Computed values

1. SiGe5N8 [Pm]: vdW-DF2 (remark: doubtful) hole mass (harmonic mean over directions) 7.369 m_e
2. monoclinic HfGeSi$_{4}$N$_{8}$ [Pm]: GFN1-xTB (tight binding) (remark: doubtful) hole mass (harmonic mean over directions) 3.599 m_e
3. monoclinic Zn$_{2}$As$_{2}$O$_{7}$ [C2/m]: PBE+D3(BJ) hole mass (harmonic mean over directions) 1.861 m_e
4. trigonal Al$_{3}$PAs$_{2}$ [P3m1]: GGA-PBE hole mass (harmonic mean over directions) 0.291 m_e
5. monoclinic Pb$_{6}$S$_{5}$Se [C2/m], +3% biaxial strain parallel to (001), zero out-of-plane strain: GGA-PBEsol (remark: doubtful: the gap is so narrow that the bands may be inverted) hole mass (harmonic mean over directions) 0.138 m_e
6. monoclinic ordered Sn$_{0.5}$Si$_{0.5}$O$_{2}$ [P2$_{1}$]: SCAN (remark: doubtful) hole mass (harmonic mean over directions) 4.629 m_e
7. trigonal Ga4TeSeS2 [P3m1]: LAK hole mass (harmonic mean over directions) 0.273 m_e
8. cubic perovskite CsPbBr$_{3}$, applied [110]–[001] shear of +1.5%: GGA-PBEsol hole mass (harmonic mean over directions) 0.137 m_e, energy relative to the unstrained cell 0.109 meV/atom, shear stress 0.059 GPa [measured: unstrained CsPbBr3 (Pnma): hole mass = 0.26 m_e (angle-resolved photoelectron spectroscopy)]
9. InGaAl2N4 [P-6m2, #187], at 4 GPa: GGA-PBEsol hole mass (harmonic mean over directions) 0.589 m_e
10. tetragonal SrAl$_{2}$ZrO$_{6}$ [I$\bar{4}$2m]: SCAN hole mass (harmonic mean over directions) 1.006 m_e
11. tetragonal NaLaTi$_{2}$O$_{6}$ [P4/mmm]: GGA-PBEsol (remark: doubtful) hole mass (harmonic mean over directions) 1.411 m_e
12. hexagonal MgS [P6$_{3}$mc], +2% biaxial strain parallel to (0001), zero out-of-plane strain: GGA-PBEsol hole mass (harmonic mean over directions) 0.652 m_e, energy relative to the unstrained cell 7.269 meV/atom, mean in-plane stress, positive in tension 2.483 GPa
13. hexagonal La$_{2}$O$_{2}$S [P$\bar{3}$m1], biaxial ε$_{∥}$ = +2.4%, (10$\bar{1}$0) plane: GGA-PBEsol hole mass (harmonic mean over directions) 1.300 m_e, energy relative to the unstrained cell 11.16 meV/atom, mean in-plane stress, positive in tension 3.879 GPa
14. monoclinic In$_{2}$Ga$_{3}$Al$_{3}$N$_{8}$ [Pm], biaxial ε$_{∥}$ = -3%, (001) plane: GGA-PBEsol hole mass (harmonic mean over directions) 0.587 m_e, energy relative to the unstrained cell 26.39 meV/atom, mean in-plane stress, positive in tension -12.15 GPa
15. trigonal Ga$_{3}$P$_{2}$As [P3m1]: rSCAN hole mass (harmonic mean over directions) 0.189 m_e
16. trigonal Y$_{2}$Ga$_{3}$AlN$_{6}$ [P3m1]: GGA-PBEsol hole mass (harmonic mean over directions) 0.649 m_e
17. thortveitite-type In2Ge2O7 [C2/m]: GGA-PBE hole mass (harmonic mean over directions) 1.286 m_e
18. HfZrSnGeO8 [Pm], -1.5% uniaxial strain along [001]: GLLB-SC hole mass (harmonic mean over directions) 1.969 m_e
19. CsSnI2Br perovskite [P4/mmm]: SCAN hole mass (harmonic mean over directions) 0.040 m_e
20. Cd4Se3Te [Cm], +3.38% shear strain between [010] and [100]: GGA-PBEsol (remark: doubtful: the gap is so narrow that the bands may be inverted) hole mass (harmonic mean over directions) 0.096 m_e
21. orthorhombic In$_{3}$GaAlP$_{5}$ [Imm2]: r²SCAN hole mass (harmonic mean over directions) 0.232 m_e
22. Pb2SnTe4 [Ama2]: GGA-PBE (remark: doubtful) hole mass (harmonic mean over directions) 0.595 m_e
23. monoclinic Cu$_{2}$PbO$_{2}$ [C2/c]: r²SCAN (remark: doubtful) hole mass (harmonic mean over directions) 1.764 m_e
24. trigonal TiSiC$_{2}$ [P3m1], biaxial ε$_{∥}$ = +1.5%, (0001) plane: r²SCAN+rVV10 hole mass (harmonic mean over directions) 0.361 m_e, energy relative to the unstrained cell 4.977 meV/atom, mean in-plane stress, positive in tension 4.708 GPa
25. SnF4 [I4/mmm], +0.8% biaxial strain in the (001) plane: r²SCAN+D3(BJ) hole mass (harmonic mean over directions) 3.151 m_e, energy relative to the unstrained cell 1.033 meV/atom, mean in-plane stress, positive in tension 2.459 GPa
26. orthorhombic BaSrZrTiO$_{6}$ [Pmmm], uniaxial [010] strain of -1.6%: GGA-PBE (remark: doubtful) hole mass (harmonic mean over directions) 1.312 m_e
27. rhombohedral Mg$_{2}$SnGeO$_{6}$ [R3], biaxial ε$_{∥}$ = +2%, (11$\bar{2}$0) plane: GGA-PBE (remark: doubtful) hole mass (harmonic mean over directions) 1.955 m_e
28. monoclinic CaMnO$_{2}$ [C2/m]: GGA-PBE (remark: doubtful) hole mass (harmonic mean over directions) 1.283 m_e
29. cubic Na$_{6}$CdCl$_{8}$ [Fm$\bar{3}$m]: GGA-PBEsol (remark: doubtful) hole mass (harmonic mean over directions) 2.237 m_e
30. cubic ZrSiO$_{4}$ [F$\bar{4}$3m]: GGA-PBEsol (remark: doubtful) hole mass (harmonic mean over directions) 2.111 m_e
31. rhombohedral Mg$_{2}$AsI [R3m]: PBE+D3(BJ) (remark: doubtful) hole mass (harmonic mean over directions) 0.344 m_e
32. tetragonal Li$_{6}$Se$_{2}$ClI [P4/mmm]: PBE+D3(BJ) hole mass (harmonic mean over directions) 0.866 m_e